When tetragonal AuLaOS [P4/nmm, tetragonal] is calculated with evGW@r2SCAN, the computed bandgap energy is 1.40 eV.

We ran HSE12 on La6InAgZn4 [I4/mmm] (+2.4% uniaxial strain along [001], other dimensions held) and found that its computed bandgap energy is 0.00 eV.

When tetragonal NiFeHfSi2 [I-4m2, tetragonal] (-2.4% strain along the [001] axis, no transverse cell relaxation) is calculated with PBEsol, the computed bandgap energy is 0.00 eV.

When rhombohedral nickel trifluoride [R-3c, rhombohedral] is calculated with HISS (remark: doubtful: the run may have ended in a false, metastable or unconverged electronic or spin state), the computed bandgap energy is 0.00 eV.

We ran HSEsol on monoclinic VCa2N3 [C2/c, monoclinic] and found that its computed bandgap energy is 1.33 eV.

We ran HSE06 on monoclinic LaSeO3Cl [P21/m, monoclinic] and found that its computed bandgap energy is 6.30 eV.

We ran HISS on trigonal LiRbTeBr6 [P312, trigonal] and found that its computed bandgap energy is 3.61 eV.

We ran DD-r2SCANH on trigonal Ba2SeH2 [P-3m1, trigonal] and found that its computed bandgap energy is 3.73 eV.

When face-centered tetragonal indium (-0.8% uniaxial deformation along [110]) is calculated with optB86b-vdW, the computed bandgap energy is 0.00 eV. As measured, unstrained In (I4/mmm) has a band gap of 0 eV (a metal, no gap).

We ran rMGGAC on YInSTe [R3m] and found that its computed bandgap energy is 1.20 eV.

We ran LDA on CsKOsO4 [I-4] and found that its computed bandgap energy is 1.22 eV.

When trigonal GaCaGeH [P3m1, trigonal] is calculated with TASK, the computed bandgap energy is 1.17 eV.